DFT results

Calculations on Te on the Br site (Te(Br)) in zinc blende lithium bromide (1 in 27) with r²SCAN+D3(BJ)-ATM (remark: doubtful: the run may have ended in a false, metastable or unconverged electronic or spin state) yield a theoretical largest gap near EF of 3.983 eV and a theoretical E_LUMO − E_HOMO of 0.000 eV. In experiments on undoped LiBr (Fm-3m), the band gap is 7.9 eV.
Calculations on Sn on the Ta site (Sn(Ta)) in M'-gadolinium tantalate (1 in 4) with HSE06 yield a theoretical largest gap near EF of 5.010 eV, a theoretical E_LUMO − E_HOMO of 0.224 eV, a net μ_spin per cell of 27 Bohr magnetons and a maximum site-projected spin moment of 6.848 Bohr magnetons.
With HSE06, we obtain for NaTl2BiI6 (R3) a theoretical largest gap near EF of 3.074 eV and a theoretical E_LUMO − E_HOMO of 3.074 eV.
Calculations on Ba2ZnO3 (C2/c) with HSE06 yield a theoretical largest gap near EF of 4.438 eV and a theoretical E_LUMO − E_HOMO of 4.438 eV.
With HSE06, we obtain for a neutral vacancy on the Cs sublattice (V(Cs)) in monoclinic Cs2CaSe2 (C2/c) (30-atom cell) a theoretical largest gap near EF of 3.151 eV and a theoretical E_LUMO − E_HOMO of 0.000 eV.
With HISS, we obtain for hexagonal NiCl2 (nickel chloride) (P63mc) a theoretical largest gap near EF of 5.068 eV, a theoretical E_LUMO − E_HOMO of 5.068 eV and a maximum site-projected spin moment of 1.712 Bohr magnetons. Experiment gives NiCl2 (CdCl2 type, R-3m) an ordered moment of 2.11 μB (for Ni). Experiment gives NiCl2 (R-3m) a band gap of 4.7 eV (single crystal, 100 K, photoconductivity).
Calculations on Bi on the Ca site (Bi(Ca)) in orthorhombic Ca2SnO4 (calcium orthostannate) (Pbam) (1 in 8) with HSE06 yield a theoretical largest gap near EF of 3.467 eV and a theoretical E_LUMO − E_HOMO of 0.000 eV. In the lab, undoped Ca2SnO4 (Pbam) shows a band gap of 5.05 eV.
Calculations on Ba on the K site (Ba(K)) in orthorhombic CsKCdPb (Ama2) (25% Ba) with r²SCAN yield a theoretical largest gap near EF of 0.305 eV and a theoretical E_LUMO − E_HOMO of 0.000 eV.
Calculations on B on the Si site (B(Si)) in monoclinic SiSSe (C2/m) (1 in 12) with DD-r²SCANH yield a theoretical largest gap near EF of 2.683 eV, a net μ_spin per cell of 1 Bohr magnetons and a maximum site-projected spin moment of 0.172 Bohr magnetons.
With DD-r²SCANH, we obtain for LT-TiPtGe a theoretical largest gap near EF of 1.369 eV and a theoretical E_LUMO − E_HOMO of 1.369 eV.
Calculations on Pt on the Te site (Pt(Te)) in rhombohedral TeO3 (tellurium trioxide) (R-3c) (1 in 8) with optB88-vdW yield a theoretical largest gap near EF of 0.652 eV and a theoretical E_LUMO − E_HOMO of 0.000 eV. Measurements on undoped TeO3 (R-3c) find an optical gap of 3.1 eV (at an unstated temperature, by diffuse reflectance).
With revM06, we obtain for Cr on the Cd site (Cr(Cd)) in stannite copper cadmium tin sulfide (1 in 4) a theoretical largest gap near EF of 2.806 eV, a theoretical E_LUMO − E_HOMO of 2.806 eV, a net μ_spin per cell of 4 Bohr magnetons and a maximum site-projected spin moment of 3.724 Bohr magnetons. Experimentally, undoped Cu2CdSnS4 (I-42m) has a band gap of 1.38 eV.